{"formula": "MgAl2SiN4", "sg": "Pmn21", "xc": "r2SCAN meta-GGA", "formation enthalpy [eV per atom]": -1.50}
{"formula": "PbCu2O2", "sg": "C2/c", "xc": "r2SCAN meta-GGA", "ion-clamped dielectric constant (r²SCAN)": 7.99}
{"formula": "FeVO3", "sg": "R3c", "xc": "r2SCAN+rVV10", "formation enthalpy [eV per atom]": -2.22}
{"formula": "TiO2", "sg": "C2", "xc": "r2SCAN meta-GGA", "atomic volume [Å³ per atom]": 14.5, "experimental value": "TiO2 (P42/mnm): volume = 10.38 Å³/atom (diffraction)"}
{"formula": "Nb7Ir6B7", "sg": "P-6", "xc": "DFT (PBE)", "calculated energy band gap [eV]": 0.00}
{"formula": "BaCoF4", "sg": "Cmc21", "xc": "r2SCAN meta-GGA", "atomic volume [Å³ per atom]": 14.7, "experimental value": "volume = 15.02 Å³/atom (diffraction)"}
{"formula": "YPt4Ga", "sg": "P6/mmm", "xc": "r2SCAN meta-GGA", "theoretical density [g/cm³]": 14.55, "energy of cohesion [eV per atom]": 5.80, "total DOS at the Fermi energy [per eV per atom]": 0.36}
{"formula": "AlCrVSe4", "sg": "Pmc21", "xc": "r2SCAN meta-GGA", "net spin moment [μB/atom]": 0.00}
{"formula": "TlInThF6", "sg": "P-6", "xc": "r2SCAN with spin-orbit coupling", "r²SCAN spin-splitting energy ΔE at the VBM [meV]": 0.000, "r2SCAN Rashba coefficient αR at the valence band maximum [eV Å]": 0.00, "CBM spin splitting (r2SCAN) [meV]": 0.000, "Rashba parameter at the conduction band minimum (r2SCAN) [eV Å]": 0.01, "r2SCAN VBM valley splitting [meV]": 0.000}
{"formula": "KLi2MnF6", "sg": "P-3", "xc": "HSE06 hybrid DFT", "Heyd–Scuseria–Ernzerhof (HSE06) energy gap Eg [eV]": 1.79}
{"formula": "LiTiVO4", "sg": "Pmn21", "xc": "r2SCAN+U", "atomic volume [Å³ per atom]": 10.2}
{"formula": "Y2TlN", "sg": "P63/mmc", "xc": "r2SCAN meta-GGA", "net spin moment [μB/atom]": 0.00}
{"formula": "Ba2(SeO3)(SeO4)", "sg": "P21/m", "xc": "r2SCANh", "calculated energy band gap [eV]": 5.36}
{"formula": "K3Na2Se4I", "sg": "R-3m", "xc": "HSE06 hybrid DFT", "calculated Eg^dir [eV]": 1.77}
{"formula": "lead hafnium oxide", "sg": "R3c", "case": "compare: mixture", "xc": "RPBE", "RPBE equilibrium volume [Å³ per atom]": 15.13, "RPBE formation energy [eV per atom]": -2.356, "experimental value": "PbHfO3 (Pbam): volume = 13.97 Å³/atom (diffraction)"}
{"formula": "NbVB4", "sg": "Immm", "xc": "r2SCAN meta-GGA", "maximum local moment m_max [μB]": 0.73, "saturation magnetic polarisation Js [T]": 0.00, "Fermi-level spin polarization magnitude [%]": 0.0, "min(E_non-FM) − EFM [meV per magnetic atom]": -14}